Simulation summary

DFT-HSE06 gives Ga7N3Sb3As (P1) a density of 6.103 g/cm³, a mean distance to the nearest neighbour of 2.188 Å, a lattice constant a of 6.495 Å, a lattice constant b of 6.505 Å, a lattice constant c of 6.538 Å and a mean distance from As to its 4 nearest neighbours of 2.476 Å.

RS-DDH predicts that RbKAu2Se2 (Amm2) has a theoretical band gap of 3.23 eV.

DFT (LDA) gives PtRu4Ti3 (Pmmm) (remark: doubtful: it includes the strain energy of another functional's geometry) an energy of formation of -0.49 eV/atom.

DFT-PBEsol predicts that CoNiTa (P6_3/mmc) has an energy of formation of -0.22 eV/atom.

DFT-HSE06 predicts that MgLa2Y (P4mm) (+0.8% biaxial strain in the (001) plane) has a density of states within about 0.2 eV of the Fermi level of 1.023 states/eV per atom, a mean Fermi velocity of 2.986 10⁵ m/s, an energy relative to the unstrained cell of 0.420 meV/atom and a mean in-plane stress, positive in tension of 0.329 GPa.

MACE-MPA-0 (machine-learned potential) gives Fe2Co3Ge (P-3m1) (-2% uniaxial strain along [0001]) a volume of 11.6 Å³/atom.

SCAN gives IrO2 (Pa-3) a volume of 9.7 Å³/atom. In experiments on IrO2 (P42/mnm), the volume is 10.68 Å³/atom (diffraction).

DFT-PBEsol predicts that Pb3Ga2O6 (I4/mmm) has a mean electron mass of 0.39 m_e.

r2SCAN+D3(BJ) predicts that Sb2Se2Te (R-3m) (at 3 GPa) has a volume of 26.9 Å³/atom. As measured, Sb2Se2Te (R3m) at ambient pressure has a volume of 28.79 Å³/atom (diffraction).

DFT-PBEsol predicts that Na3F2Cl (P-3m1) has a static permittivity of 6.2.

DFT-HSE06 predicts that chalcostibite CuSbS2 (Pnma) has a theoretical band gap of 1.60 eV. As measured, it has an optical gap of 1.5 eV (surface oxidised to antimony oxide, optical measurements).

DFT-PBEsol gives GaCuSTe (I2_12_12_1) a volume of 22.3 Å³/atom.

SevenNet-0 (machine-learned potential) gives Sn3SiGe4 (Amm2) an energy of formation of 0.07 eV/atom.

PET-OMat-S (machine-learned potential) gives Pd2TiSc (P4/mmm) a bulk modulus of 121 GPa.

PET-OMat-S (machine-learned potential) predicts that Rh3Ti2Y (P4/mmm) (with the lattice vectors of YHf2Rh3) (remark: without LO-TO splitting) has a top optical phonon of 241 cm-1.

rev-vdW-DF2 predicts that Li2ZrHf (P4mm) has an energy of formation of 0.12 eV/atom.

vdW-DF-cx gives Rh2Re (Cmcm) a volume of 13.8 Å³/atom.

DFT-PBEsol predicts that half-Heusler NiLuSb has a Poisson's ratio (Hill average) of 0.240, a longitudinal speed of sound in a polycrystal of 4.450 km/s, a transverse speed of sound in a polycrystal of 2.603 km/s and an elastic Debye temperature of 318.2 K. When it is measured, the longitudinal speed of sound is 4.5 km/s (polycrystal, 295 K, ultrasonic pulse measurement) and the transverse speed of sound is 2.585 km/s (polycrystal, 295 K, ultrasonic pulse measurement).

DFT-HSE06 gives RaN2 (C2/c) (remark: without LO-TO splitting) a top optical phonon of 1661 cm-1.

DFT-PBEsol gives AlGa3InAs5 (Imm2) a mean electron mass of 0.03 m_e.

r2SCAN+rVV10 gives AlAuZr (P-6m2) a density of states within about 0.2 eV of the Fermi level of 0.526 states/eV per atom, a mean Fermi velocity of 4.642 10⁵ m/s, a Drude plasma energy (mean over directions) of 4.299 eV, a Drude plasma energy (in the basal plane) of 3.723 eV, a Drude plasma energy (along c) of 5.267 eV and a resistivity times mean free path, ρλ (mean over directions) of 14.23 10⁻¹⁶ Ω m².

DFT-r2SCAN gives Cd2SSe (I4_1/amd) (+0.75% (001) biaxial strain) a volume of 21.8 Å³/atom.

DFT-PBEsol gives LaRhH6 (R-3m) a bulk modulus of 72 GPa.

MS0 predicts that Al2Ga2BSb5 (R3m) has a theoretical band gap of 0.00 eV.